Computed values

Within GGA-PBEsol, a neutral As vacancy defect (Vac_As) in FeAsS (iron arsenide sulfide) (P2₁/c) (supercell of 36 atoms) is found to have an average outward movement of the atoms coordinating the defect site of 0.027 angstrom and a maximum host-atom displacement of 0.111 angstrom. Experimentally, InN (wurtzite, P63mc) has a band gap of 0.7 eV (298 K, approximate). B1 indium mononitride was studied in HSE, where its calculated direct band gap equals 1.885 eV. In experiments on bulk AgCl (Fm-3m), the band gap is 3.3 eV (approximate). Within HSE06@PBE, B1 silver monochloride(001) surface (8.4 Å slab) is found to have a calculated E_gap of 2.60 eV. Within optB88-vdW, neutral antisite Al on the Ti sublattice (Al_Ti) in Al1 C2 Ti1 (R3̄m) (28 atoms per supercell, pure elements as reference) (remark: doubtful: it includes the strain energy of another functional's geometry) is found to have a defect formation enthalpy ΔHf of 2.67 eV. Within SevenNet-l3i5 (machine-learned potential), a neutral As-on-In antisite in wurtzite InAs (P63mc) (36-atom cell, As-rich) is found to have a defect formation enthalpy ΔHf of 0.73 eV. A thin (101̄0)-oriented layer of PdTe₂ (palladium ditelluride) (≈11-Å-thick layer) was studied in GGA-PBE (remark: doubtful), where its density of states within about 0.2 eV of the Fermi energy equals 0.323 states/eV per atom. Ni on the Co site (Ni_Co) (site 4 of 4) in Co8 Ge1 Si7 (R3) (substituted fraction x = 1/16) was studied in GGA-PBEsol, where its substitution energy E_sub equals 0.18 eV. Within LDA, As on the C site (As_C) (next to 1 Si and 3 Ta) in C2 Si1 Ta1 (P6₃mc) (substituted fraction x = 1/16) is found to have a density of states within about 0.4 eV of the Fermi energy of 0.373 states/eV per atom. Rb2FCl (P4/mbm) was studied in SevenNet-0 (machine-learned potential), where its K0 equals 15 GPa. The (001) surface plane of LiAlO₂ (lithium aluminium oxide) (P4₁2₁2) (4.7 Å slab) was studied in GGA-PBE, where its ionization potential equals 6.07 eV. Within LDA, Li2 Nb1 O6 Ta1 (R3) is found to have a cell volume per atom of 10.2 Å³/atom. C2 Ti1 W1 (R3̄m) was studied in r²SCAN, where its calculated E_gap equals 0.00 eV. Within GGA-PBE, the (001) surface of rock-salt TiN (Fm-3m) (6.4 Å film) is found to have a mean nearest-neighbour distance of 2.063 angstrom, a geometric slab thickness excluding atomic radii of 4.386 angstrom and a minimum nearest-neighbour distance of 1.994 angstrom. Within r²SCAN, neutral antisite Pt on the Ti sublattice (Pt_Ti) in Pt1 Si1 Ti1 (Pnma) (24 atoms per supercell, pure elements as reference) is found to have a defect formation enthalpy ΔHf of 2.01 eV. Within PET-MAD-S 1.6 (machine-learned potential), Ag1 Al1 Cu1 (Imm2) (remark: doubtful) is found to have a cell volume per atom of 14.3 Å³/atom. Measurements on La4Pb3 (I-43d) find a formation enthalpy of -489.1 kJ/mol (300 K, direct isoperibol calorimetry). La4Pb3 (I-43d) was studied in SCAN (remark: doubtful: it includes the strain energy of another functional's geometry), where its ΔEf equals -0.89 eV per atom. Within GGA-PBE, a thin (100)-oriented layer of PtGe₂ (platinum digermanide) (≈12-Å-thick layer) is found to have a work function Φ of 4.73 eV. Within GGA-PBE, the neutral O interstitial (Oᵢ) in Si5 Sn1 (P2/m) (supercell of 24 atoms) is found to have a total magnetic moment per cell of 0.001 Bohr magnetons and a highest spin moment of any atom of 0.000 Bohr magnetons. A neutral Se vacancy defect (Vac_Se) (next to 2 Ta and 1 W) in Mo1 Se8 Ta2 W1 (Pmm2) (supercell of 24 atoms) was studied in vdW-DF-C09, where its density of states within about 0.4 eV of the Fermi energy equals 0.399 states/eV per atom. Within r²SCAN, C2 Ge1 Si5 Sn2 (Imm2) (remark: doubtful) is found to have a density of states within about 0.4 eV of the Fermi energy of 0.203 states/eV per atom. A neutral Ge vacancy defect (Vac_Ge) (5-fold site) in a sheet of Br1 Ge2 P1 (32-atom simulation cell, biaxially strained in-plane by +2%) was studied in GGA-PBE (remark: doubtful), where its ionization potential equals 5.36 eV. Within optB88-vdW, a freestanding sheet of Hf1 Se8 Sn3 (P3̄m1) (2-layer-thick film) is found to have an ionization potential of 6.19 eV. The (100) surface of ZrPtGe2 (Pmn21) (4.1 Å film) was studied in GGA-PBE, where its density of states within about 0.2 eV of the Fermi energy equals 0.590 states/eV per atom. Within PBE+D3(BJ), a neutral Te interstitial in W4Se7Te (P3m1) (36-atom cell, from the pure elements) is found to have a defect formation enthalpy ΔHf of 2.93 eV. In the lab, NaHg2 (P6/mmm) shows a volume of 23.58 Å³/atom (diffraction). NaHg2 (P6/mmm) was studied in GGA-PBE, where its cell volume per atom equals 25.8 Å³/atom. Ge2 O6 Ti1(001) surface (C2) (11.6 Å slab) was studied in MACE-MPA-0+D3(BJ) (machine-learned potential), where its γ_surf equals 0.89 J m-2. Within LDA, Ge1 S4 Se4 Si1 Sn2 (C2) is found to have a mh* (harmonic average over directions) of 0.660 m_0. F4 Mg1 Ni1(100) surface (Cmmm) (6.6 Å slab) was studied in GGA-PBE, where its mean nearest-neighbour distance equals 1.958 angstrom, its geometric slab thickness excluding atomic radii equals 6.004 angstrom and its minimum nearest-neighbour distance equals 1.909 angstrom. Within MACE-MPA-0 (machine-learned potential), Li2 Si1(112̄0) surface (R3̄m) (8.6 Å slab) is found to have a γ_surf of 0.59 J m-2. The (100) surface plane of HfTiO₄ (hafnium titanate) (C2/m) (12.1 Å slab) was studied in GGA-PBEsol, where its ionization potential equals 7.43 eV. Within PET-MAD-S 1.6 (machine-learned potential), layered hexagonal aluminium nitride(112̄0) surface (5.0 Å slab) is found to have a γ_surf of 2.28 J m-2. When HfC (phase not stated) is measured, the mean surface energy is 1.825 J/m² (1773 K, multiphase equilibrium). Within PET-MAD-S 1.6 (machine-learned potential), the (0001) surface plane of HfC (hafnium(IV) carbide) (P6₃/mmc) (4.6 Å slab) is found to have a γ_surf of 1.67 J m-2.